First-principles data

Compound; Space group; Case; Functional; Result; observed
TaNa3SSe3; R3m; -; r2SCAN; "lowest optical phonon at the zone centre (negative if imaginary) 34.35 cm⁻¹; mean electronic relative permittivity 2.388; long-wavelength refractive index (mean over directions) 1.545; birefringence (extraordinary less ordinary index) -0.021"; -
LaAg5Ba2Se5S; Cm; ε_biax = -1% in the (010) plane; r2SCAN+D3(BJ)+SOC; calculated smallest direct gap 1.718 eV; -
GaCuPt2; Cmmm; -; PBEsol; lowest optical phonon at the zone centre (negative if imaginary) -35.02 cm⁻¹; -
Al2RhRu2Nb; P4mm; -; PBEsol; energy of formation -0.65 eV per atom; -
anatase TiO2; I41/amd; -0.8% uniaxial strain along [001]; Buckingham (force field); "energy relative to the unstrained cell 0.384 meV/atom; uniaxial stress, positive in tension -1.365 GPa"; -
ordered AgI0.5Cl0.5; P4/mmm; -; PBEsol; bulk modulus 51 GPa; -
RuTi4; I4/m; -; MACE-MPA-0 (machine-learned potential); volume 16.0 Å³ per atom; -
GaPt4Si; P4/mmm; -; r2SCAN; energy of formation -0.70 eV per atom; -
SnInCu2Ba; I-4m2; -; r2SCAN; calculated band gap 0.00 eV; -
half-Heusler NaZnSb; F-43m; -; mTASK; hole mass (harmonic mean over directions) 0.120 m_e; -
ZrB; Cmcm; -; PBEsol; "density of states within about 0.2 eV of the Fermi level 0.734 states/eV per atom; mean Fermi velocity 3.695 10⁵ m/s; shear modulus (Hill average) 129.0 GPa; Young's modulus (Hill average) 311.1 GPa; Poisson's ratio (Hill average) 0.206; longitudinal speed of sound in a polycrystal 7.364 km/s"; -
Zn2TiSi; C2/m; -; PBEsol; volume 13.8 Å³ per atom; -
Sn2HgMgP4; I-4; -; PBEsol; bulk modulus 63 GPa; -
monoclinic hafnium oxide; P2_1/c; -; RS-DDH; calculated smallest direct gap 6.193 eV; smallest direct gap 5.61 eV (monoclinic, powder, 300 K, diffuse reflectance)
Nb3Ir; Pm-3n; -; OFR2; volume 16.8 Å³ per atom; volume 16.92 Å³/atom (diffraction)
Al4PAs2Sb; I-4; -; HSE06; "density 3.590 g/cm³; mean distance to the nearest neighbour 2.449 Å; lattice constant a 5.751 Å; lattice constant c 11.48 Å; mean distance from Al to its 4 nearest neighbours 2.491 Å"; -